Calculated properties

In3Ga3Sb4As2 [P3m1] was studied in r2SCAN (remark: without LO-TO splitting), where its highest Γ-point phonon frequency equals 224 cm^-1.

Within PBEsol, TiAuGa [F-43m] (remark: without LO-TO splitting) is found to have a highest Γ-point phonon frequency of 230 cm^-1.

Within r2SCAN, RuCuBi2O6 [R3] (at 6 GPa) (remark: not the ground state; doubtful; without LO-TO splitting) is found to have a highest Γ-point phonon frequency of 614 cm^-1.

KAuO2 [C2/m] was studied in SevenNet-0+D3(BJ) (machine-learned potential) (remark: without LO-TO splitting), where its highest Γ-point phonon frequency equals 543 cm^-1.

ScAuAg [I4mm] (under uniaxial strain of -2% in the [110] direction) was studied in r2SCAN (remark: without LO-TO splitting), where its highest Γ-point phonon frequency equals 217 cm^-1.

Within r2SCAN, CuAu-ordered GaAlN2 (+3.38% shear deformation between [100] and [001]) (remark: without LO-TO splitting) is found to have a highest Γ-point phonon frequency of 715 cm^-1.

Na3As [P63/mmc] was studied in PBEsol (remark: without LO-TO splitting), where its highest Γ-point phonon frequency equals 216 cm^-1.

Within AM05, MgTiGa2 [P4/mmm] (under uniaxial strain of +1.6% in the [001] direction) (remark: without LO-TO splitting) is found to have a highest Γ-point phonon frequency of 329 cm^-1.

Ti3Au [P4/mmm] (+2% (001) biaxial strain, out-of-plane dimension fixed) was studied in EAM (force field) (remark: doubtful: it relaxed to a cell whose proportions differ from the given one's by over 8%; without LO-TO splitting), where its highest Γ-point phonon frequency equals 237 cm^-1.

Within PET-MAD-S 1.6+D3(BJ) (machine-learned potential), Ge3H12GaN [R3m] (remark: without LO-TO splitting) is found to have a highest Γ-point phonon frequency of 2160 cm^-1.

Within PBEsol, KRbTl2O2 [Cm] (remark: without LO-TO splitting) is found to have a highest Γ-point phonon frequency of 357 cm^-1.

PdNiCuGa [I-4m2] was studied in PBEsol (remark: without LO-TO splitting), where its highest Γ-point phonon frequency equals 247 cm^-1.

Within r2SCAN, Cd3Zn2S5 [I-4m2] (remark: without LO-TO splitting) is found to have a highest Γ-point phonon frequency of 315 cm^-1.

Within PET-OMat-S (machine-learned potential), Pt6GaSb [Fm-3m] (remark: without LO-TO splitting) is found to have a highest Γ-point phonon frequency of 180 cm^-1.

Within PET-OMat-S (machine-learned potential), Zr4AgZn3 [P4/mmm] (remark: without LO-TO splitting) is found to have a highest Γ-point phonon frequency of 185 cm^-1.

HgSnBiP [I2_12_12_1] was studied in r2SCAN (remark: without LO-TO splitting), where its highest Γ-point phonon frequency equals 291 cm^-1.

Within BEEF-vdW, ZrS2Br2 [C2/m] (remark: without LO-TO splitting) is found to have a highest Γ-point phonon frequency of 539 cm^-1.

Cd6HgS6Se [R3m] was studied in PBEsol (remark: without LO-TO splitting), where its highest Γ-point phonon frequency equals 293 cm^-1.

Within PBEsol, Li2CdSnSe4 [I-42m] (remark: without LO-TO splitting) is found to have a highest Γ-point phonon frequency of 358 cm^-1.

Within PET-OMat-S (machine-learned potential), In2PdNi [P4/mmm] (+2.25% shear deformation between [001] and [100]) (remark: without LO-TO splitting) is found to have a highest Γ-point phonon frequency of 181 cm^-1.

Within PBEsol, SrRhGe3 [I4mm] (remark: without LO-TO splitting) is found to have a highest Γ-point phonon frequency of 247 cm^-1.

In2GaAlSb4 [P3m1] was studied in r2SCAN (remark: without LO-TO splitting), where its highest Γ-point phonon frequency equals 314 cm^-1.

SiO2 [P-3m1] was studied in LDA (remark: without LO-TO splitting), where its highest Γ-point phonon frequency equals 853 cm^-1. In experiments on SiO2 (P42/mnm), the highest zone-centre phonon is 966.2 cm⁻¹ (Raman).

Within PBEsol, Zn3LaAl8 [P3m1] (remark: without LO-TO splitting) is found to have a highest Γ-point phonon frequency of 444 cm^-1.